DFT results

Crystal, Symmetry, System, experimental value, Method, Cell volume per atom [Å³/atom]
tetragonal VRhZn, No. 129, -3% biaxial strain in the (001) plane, -, PET-OMAD-S (machine-learned potential), 13.1
rhombohedral Sc₂SnP, No. 166, -, -, PBEsol, 21.0
α-ZnP2, P43212, +1% biaxial strain in the (001) plane, unstrained ZnP2 (P43212): volume = 19.82 Å³/atom (diffraction), PET-OMat-S (machine-learned potential), 20.5
trigonal Ga₂BAs₃, No. 156, -, -, r²SCAN+D3(BJ)-ATM+SOC, 19.5